| Formula | Space group | System | Method | Remark | Result | experiment |
|---|---|---|---|---|---|---|
| HgAs₂O₆ | P-31m | - | revPBE | - | volume per atom 12.4 Å³ per atom | volume 11.28 Å³/atom (293 K, diffraction) |
| VTaO₄ | P2₁/c | - | LAK | - | volume per atom 11.4 Å³ per atom | - |
| Co3NiSi4 | R3 | -3% biaxial strain in the (0001) plane, other dimensions held | DFT (PBEsol) | - | average nearest-neighbor distance ⟨dNN⟩ 2.258 angstrom; minimum first-shell coordination distance d_min of Si 2.247 angstrom; maximum first-shell bond length around silicon 2.716 angstrom | - |
| CsInTe3 | P21/c | - | HSE06@PBE | - | computed minimum direct energy gap 1.838 eV | - |
| cadmium metastannate | C2/m | - | DFT (PBE) | doubtful: it includes the strain energy of another functional's geometry | ΔEf -1.19 eV/atom | - |
| Ru₃Sr₂BaO₉ | P4/mmm | under biaxial strain of +0.8% in the (100) plane | DFT (PBEsol) | - | net magnetization 0.30 μB/atom | - |
| SnCaS₃ | R3m | - | HSE06@PBE | - | computed energy gap 0.77 eV | SnCaS3 (orthorhombic, Pnma): band gap 1.72 eV (film) |
| Na2NbSbO6 | R-3 | R-3 order with 100% unlike pairs | vdW-DF | doubtful: it includes the strain energy of another functional's geometry | total energy with respect to the R3-ordered phase 1.495 meV per atom | - |